Calculated properties

| formula | symmetry | system | functional | remark | average volume per atom [Å³ per atom] | experiment |
|---|---|---|---|---|---|---|
| rutile SnO2 | P42/mnm | -3% biaxial strain in the (100) plane | rigid-ion Morse (force field) | - | 11.6 | unstrained SnO2 (P42/mnm): volume 11.91 Å³/atom (diffraction) |
| CaCoS$_2$O$_8$ | C2/m | -1% strain applied along the [100] axis | PBEsol | - | 12.1 | - |
| Co2AgAl4 | R-3m | spins ferromagnetic | PBEsol | - | 13.7 | - |
| MoNbCo$_2$Si$_4$ | P$\bar{4}$m2 | - | PBEsol | - | 12.7 | - |
| LaIrSbO$_6$ | P312 | -1.5% isotropic strain within the (0001) plane | MACE-MPA-0 (machine-learned potential) | - | 14.0 | - |
| Al$_7$As$_3$Bi$_4$ | R3m | - | r2SCAN | - | 27.9 | - |
| RuCo2PtRh2Al6 | Pmm2 | - | r2SCAN | - | 12.8 | - |
| MgMn$_5$Te$_6$ | P3m1 | - | SevenNet-0 (machine-learned potential) | - | 32.7 | - |
| Ta$_5$Sn$_3$ | I4/mcm | - | r2SCAN | - | 19.1 | - |
| CdMnS$_2$ | R3m | - | r2SCAN | not the ground state | 23.8 | - |
| CdZnSiO$_4$ | P2/m | - | MACE-MPA-0 (machine-learned potential) | - | 10.4 | - |
| Ni$_3$In | P6$_3$/mmc | - | HSE06 | doubtful | 13.1 | - |
| Ba$_2$AgGa$_2$O$_6$ | C2/m | - | SevenNet-l3i5 (machine-learned potential) | - | 18.5 | - |
| Mn3CoGa4 | P4/mmm | - | PBEsol | - | 12.5 | - |
| Pd$_2$Cu$_{13}$ | P$\bar{1}$ | - | MEAM (force field) | - | 11.9 | - |
| TaNiSi$_2$ | Cmcm | - | PBEsol | doubtful: it relaxed to a cell whose proportions differ from the given one's by over 8% | 13.4 | - |